Calculated properties

- tetragonal Rh₂ZrSc (P4/mmm, No. 123), Hf incorporated on the Sc sublattice, 1 in every 8 substituted: r2SCAN+SOC (remark: doubtful: it includes the strain energy of another functional's geometry) energy of substitution 0.39 eV
- monoclinic Nb₄Te₃SeS₄ (Pm, No. 6): rVV10 DOS within ~0.4 eV of EF 0.801 states/eV per atom, mixing energy relative to NbSeS and NbTeS in the R3m structure -4.567 meV atom⁻¹
- monoclinic VP₄ (C2/m, No. 12), (0 0 1) surface, thickness t = 4.9 Å: DFT-PBEsol E_surf 1.69 J m-2
- BaSr2O3 (Immm), (100) surface, 3.7 Å film: MACE-MPA-0+D3(BJ) (machine-learned potential) E_surf 0.97 J m-2
- Ti9Al3CN2 (P-3m1): DFT-PBEsol E_f -0.92 eV per atom
- tetragonal ULi₄O₅ (I4/m, No. 87), (1 1 0) surface, thickness t = 9.5 Å: DFT-PBEsol E_surf 0.53 J m-2
- tetragonal SnPd₇Ge₂ (I4/mmm, No. 139): mBEEF DOS within ~0.2 eV of EF 0.348 states/eV per atom
- rhombohedral Sb (R3̄m, No. 166): r2SCAN+SOC mean atomic volume 31.8 Å³/atom [experimental value: volume = 29.96 Å³/atom (4 K, diffraction)]
- Nb2Au3 (I4/mmm), (110) surface, 4.1 Å film: HSEsol calculated band gap Eg 0.00 eV
- monoclinic K₂SCl₆ (C2/m, No. 12): mBEEF (remark: doubtful) orientationally averaged effective hole mass (harmonic average) 2.306 mₑ
- Ir3PtGa4 (P4/mmm), (110) surface, 4.1 Å film: hybrid DFT (HSE06) calculated band gap Eg 0.00 eV
- rhombohedral InBi₃O₆ (R3̄, No. 148), S incorporated on the O sublattice (4-fold site), 1 in every 24 substituted: DFT-PBEsol calculated widest gap in the density of states around EF 2.064 eV, calculated gap between the highest occupied and lowest unoccupied levels 2.064 eV
- NaCaLaF6 (P3), Hf substituting for La, 1 in 6: DFT-PBEsol energy of substitution 4.35 eV
- monoclinic TiNb₃Hf₂C₆ (C2/m, No. 12): BEEF-vdW calculated band gap Eg 0.00 eV
- rhombohedral Sn₂Pb₃Se₅ (R3̄m, No. 166), (112̄0) surface, thickness t = 4.3 Å: DFT (LDA) ionization potential 4.86 eV
- PdIn (C2/m), (100) surface, 6.6 Å film: DFT (r2SCAN) E_surf 1.37 J m-2